When 2H delafossite copper gallium oxide ((0001) plane strained biaxially by +0.8%) is calculated with GGA-PBE, the lattice constant a is 3.046 Å, the lattice constant c is 11.53 Å, the density is 5.925 g/cm³, the mean distance to the nearest neighbour is 1.911 Å, the shortest distance from Ga to its first shell of neighbours is 2.028 Å and the longest distance from Ga to its first shell of neighbours is 2.028 Å. When unstrained CuGaO2 (R-3m) is measured, the density is 6.034 g/cm³ (X-ray). When ordered Si0.5Ge0.5 in No. 156 (ε_[11-20] = +3.6%, uniaxial) is calculated with Tersoff (force field) (remark: without LO-TO splitting), the top optical phonon is 497 cm-1. Experimentally, Si0.5Ge0.5 (diamond-type random alloy, Fd-3m) has a highest zone-centre phonon of 490 cm⁻¹ (film, 300 K, Raman scattering). When germanium ditelluride in No. 137 is calculated with GGA-PBE, the density of states within about 0.2 eV of the Fermi level is 0.388 states/eV per atom. When CrTaS2Se2 in No. 156 ((0001) plane strained biaxially by +1.5%) is calculated with rev-vdW-DF2, the volume is 19.4 Å³/atom. We ran GGA-PBE on Ge4S2SeTe in No. 25 (remark: doubtful) and found that its mean electron mass is 0.15 m_e. We ran r²SCAN on PdPt3SiGe3 in No. 6 ((001) plane strained biaxially by -0.5%) and found that its density of states within about 0.2 eV of the Fermi level is 0.272 states/eV per atom, its energy relative to the unstrained cell is 0.671 meV/atom and its mean in-plane stress, positive in tension is -1.151 GPa. When an atomically thin sheet of bismuth sulfide (-1% in-plane biaxial strain) is calculated with LDA, the mean electron mass is 0.14 m_e. We ran r²SCAN+rVV10 on HfGeTe4 in No. 36 and found that its calculated band gap is 0.59 eV. When it is measured, the band gap is 0.6 eV (UV-vis-NIR absorption). When YAlO3 in C2/m is calculated with GGA-PBE, the volume is 12.1 Å³/atom. Experimentally, YAlO3 (P63/mmc) has a volume of 12.34 Å³/atom (diffraction). When rock salt hafnium nitride is calculated with MACE-MPA-0 (machine-learned potential), the shear modulus (Hill average) is 128.6 GPa, the Young's modulus (Hill average) is 335.1 GPa, the elastic constant C11 is 505.8 GPa, the elastic constant C12 is 172.2 GPa, the elastic constant C44 is 108.0 GPa and the Poisson's ratio (Hill average) is 0.303. Experimentally, it has a shear modulus of 174 GPa (rock salt), a Young's modulus of 411 GPa (rock salt), a C11 of 679 GPa (295 K, neutron scattering), a C12 of 119 GPa (rock salt), a C44 of 150 GPa (295 K, neutron scattering) and a Poisson's ratio of 0.28 (sound velocity). We ran PBE+D3(BJ) on Bi2Sr2CaCu2O8 in I4/mmm and found that its volume is 14.3 Å³/atom. We ran SevenNet-l3i5 (machine-learned potential) on NbVW2 in No. 10 (P2/m ordering, 75% unlike pairs) and found that its volume is 15.9 Å³/atom. When an atomically thin sheet of GST124 is calculated with GGA-PBEsol, the electron affinity is 4.17 eV. We ran r²SCAN+rVV10 on tantalum carbide in No. 194 (remark: doubtful: it includes the strain energy of another functional's geometry) and found that its energy of formation is -0.56 eV/atom. In the lab, TaC (Fm-3m) shows a formation enthalpy of -34.6 kcal/mol (298 K). When CsBiF4 in R-3m (at 1.5 GPa) is calculated with rev-vdW-DF2 (remark: doubtful), the mean electron mass is 1.26 m_e. We ran vdW-DF-C09 on FeCoB2 in Pmc21 (-3.6% biaxial strain in the (001) plane, other dimensions held) and found that its net moment is 0.26 μB/atom.